Simulation summary

Compound	Space group	Theory	Result	experiment
SrSb	P6_3/mmc	r2SCAN	atomic volume 37.4 Å³/atom	-
IrRhSc2	P4/mmm	r2SCAN	crystallographic density D_x 9.66 g/cm³; energy relative to the most stable decomposition products 11 meV atom⁻¹; E_coh 6.26 eV atom⁻¹; Fermi-level density of states 0.25 per eV per atom	-
MoSc2N4	Fd-3m	r2SCAN	magnetization M 0.00 μB/atom	-
SnAcCaH	P4/nmm	r2SCAN+rVV10	crystallographic density D_x 6.14 g/cm³; E_coh 3.74 eV atom⁻¹; Fermi-level density of states 0.038 per eV per atom	-
MgK2Te2	Ibam	DD-r2SCANH with spin-orbit coupling	DD-r2SCANH minimum direct gap minus fundamental gap 0.00 eV	-
CrLi2F6	P4_2/mnm	r2SCAN+U	crystallographic density D_x 3.26 g/cm³; energy relative to the most stable decomposition products -51 meV atom⁻¹	-
Mg2Te3O8	C2/c	HSE06	high-frequency dielectric constant 3.47; frequency of the lowest Γ-point optical mode 61 cm-1; frequency of the highest optical mode at the Γ point (LO–TO splitting included) 814 cm-1	-
SrPt2Ag3	P6/mmm	r2SCAN	formation energy per atom -0.33 eV atom⁻¹	-
Li3N	Pm-3n	r2SCAN	calculated smallest valence-to-conduction band separation at the same k-point 3.77 eV	-
Pd4ThGe12	Im-3	r2SCAN	crystallographic density D_x 7.93 g/cm³; energy relative to the most stable decomposition products 102 meV atom⁻¹; E_coh 4.30 eV atom⁻¹; Fermi-level density of states 0.37 per eV per atom	-
WMgO4	C2	r2SCAN	maximum zone-center phonon frequency without the nonanalytic correction 970 cm-1; phonon frequency ω of the strongest Raman-active mode with 120 < ω < 400 cm⁻¹ 157 cm-1; Raman scattering efficiency of the strongest peak in the 120–400 cm⁻¹ range 643.8 10⁻⁹ per cm and steradian; total Raman scattering efficiency in the 120–400 cm⁻¹ range (excluding LO modes) 1337.5 10⁻⁹ per cm and steradian; fraction of the full spectrum's integrated Raman intensity due to the strongest line from 120 to 400 cm⁻¹ 28 %	WMgO4 (wolframite, P2/c): highest zone-centre phonon = 916.8 cm⁻¹ (single crystal, Raman scattering)
BiCdCs	P6_3/mmc	r2SCAN+rVV10	atomic volume 42.2 Å³/atom	-
Tl5Se4	P-3m1	isotropic Eliashberg theory in r2SCAN	isotropic Eliashberg T_c 0.7 K	-
AlKBr4	P2_12_12_1	HSE06	calculated band-gap energy 5.58 eV	-
NaCdP	P63/mmc	r2SCAN+rVV10, averaged at 300 K	direction-averaged hole mass 0.40 m_e	-
K2SiSb2	Ibam	r2SCAN+rVV10	atomic volume 35.4 Å³/atom	-